{"compound": "Mg8Sc15AlO32", "space_group": "R-3m", "method": "r2SCAN0", "calculated band gap [eV]": 6.97}
{"compound": "Si(CN2)2", "space_group": "Pn-3m", "method": "HSE06", "calculated band gap [eV]": 5.57}
{"compound": "orthorhombic CsTbCdTe3", "space_group": "Cmcm", "method": "HSE06+D3", "remark": "4f levels left out", "calculated band gap [eV]": 2.03}
{"compound": "orthorhombic TlBaVO4", "space_group": "Pnma", "method": "HSE06", "calculated band gap [eV]": 4.63}
{"compound": "rhombohedral ordered Bi2Te1.5S1.5", "space_group": "R3m", "method": "r2SCAN+rVV10", "remark": "without spin-orbit coupling", "calculated band gap [eV]": 0.54, "experiment": "Bi2Te1.5S1.5 (alloy, R-3m): band gap = 0.2 eV (ARPES at 10-80 K)"}
{"compound": "orthorhombic BaZn2O3", "space_group": "Cmc2_1", "method": "HSE06", "calculated band gap [eV]": 3.53}
{"compound": "monoclinic CaMg3GeN4", "space_group": "Cm", "method": "G0W0 with spin-orbit coupling", "calculated band gap [eV]": 2.74}
{"compound": "cubic Nd6DySe8", "space_group": "Fm-3m", "method": "r2SCAN+rVV10", "remark": "4f levels left out", "calculated band gap [eV]": 0.00}
{"compound": "zinc aluminate spinel", "space_group": "Fd-3m", "method": "evGW0", "calculated band gap [eV]": 7.59}
{"compound": "tetragonal Ba2AuScO4", "space_group": "P4/mmm", "method": "r2SCAN", "calculated band gap [eV]": 2.22}
{"compound": "orthorhombic Nd4O4Se3", "space_group": "Amm2", "method": "HSE06", "remark": "4f levels left out", "calculated band gap [eV]": 2.20, "experiment": "band gap = 1.9 eV (powder, diffuse reflectance)"}
{"compound": "Pd4GaGe", "space_group": "Pnma", "method": "HSE06", "calculated band gap [eV]": 0.00}
{"compound": "triclinic Bi14WO24", "space_group": "P1", "method": "G0W0 with spin-orbit coupling", "calculated band gap [eV]": 3.81}
{"compound": "Bi7Ta3O18", "space_group": "P1", "method": "DD-r2SCANH with spin-orbit coupling", "calculated band gap [eV]": 3.79}
{"compound": "triclinic RhZr7Ge8O32", "space_group": "P1", "method": "HSE06", "calculated band gap [eV]": 1.97}
{"compound": "monoclinic Zn12HfTi23O60", "space_group": "Cm", "method": "r2SCAN", "calculated band gap [eV]": 3.13}
{"compound": "BaAl11", "space_group": "I41/amd", "method": "r2SCAN", "calculated band gap [eV]": 0.00}
{"compound": "tetragonal BaSe2S", "space_group": "P-42_1m", "method": "DD-r2SCANH with spin-orbit coupling", "calculated band gap [eV]": 2.20}
{"compound": "MgZn4Se5", "space_group": "P3m1", "method": "DD-RSH-CAM with spin-orbit coupling", "calculated band gap [eV]": 3.09}
{"compound": "orthorhombic Ca3PdGe3", "space_group": "Cmcm", "method": "r2SCAN+rVV10", "calculated band gap [eV]": 0.00}
{"compound": "trigonal KBiGeTe3", "space_group": "P3m1", "method": "HSE06", "calculated band gap [eV]": 1.41}
{"compound": "alpha-zinc metaphosphate", "method": "HSE06", "calculated band gap [eV]": 7.03}
{"compound": "monoclinic BiInS2", "space_group": "P2_1/m", "method": "HSE06", "calculated band gap [eV]": 0.00}
{"compound": "SnGeSe2", "space_group": "Pmc21", "method": "HSE06", "calculated band gap [eV]": 1.07}
{"compound": "pyrochlore terbium stannate", "method": "DD-r2SCANH", "remark": "4f levels left out", "calculated band gap [eV]": 5.67}
{"compound": "orthorhombic osmium disilicide (OsSi2)", "space_group": "Cmce", "method": "an optimally tuned hybrid with spin-orbit coupling", "calculated band gap [eV]": 1.13, "experiment": "band gap = 1.4 eV (approximate, from intrinsic conduction, high-temperature resistivity)"}
{"compound": "AgAlTeSe", "space_group": "I212121", "method": "DD-r2SCANH with spin-orbit coupling", "calculated band gap [eV]": 2.26}
{"compound": "monoclinic MgIn3Ru4O16", "space_group": "P2", "method": "r2SCAN", "calculated band gap [eV]": 0.00}
{"compound": "Sb2OS2", "space_group": "P-1", "method": "HSE06+D3", "calculated band gap [eV]": 1.78}
{"compound": "trigonal Na2LiCl3", "space_group": "P-3m1", "method": "HSE06", "calculated band gap [eV]": 6.81}
{"compound": "hexagonal La2Si3O9", "space_group": "P6_3/m", "method": "DD-r2SCANH with spin-orbit coupling", "calculated band gap [eV]": 7.86}
{"compound": "rhombohedral Cu3Pt3S8", "space_group": "R-3m", "method": "HSE06", "calculated band gap [eV]": 0.00}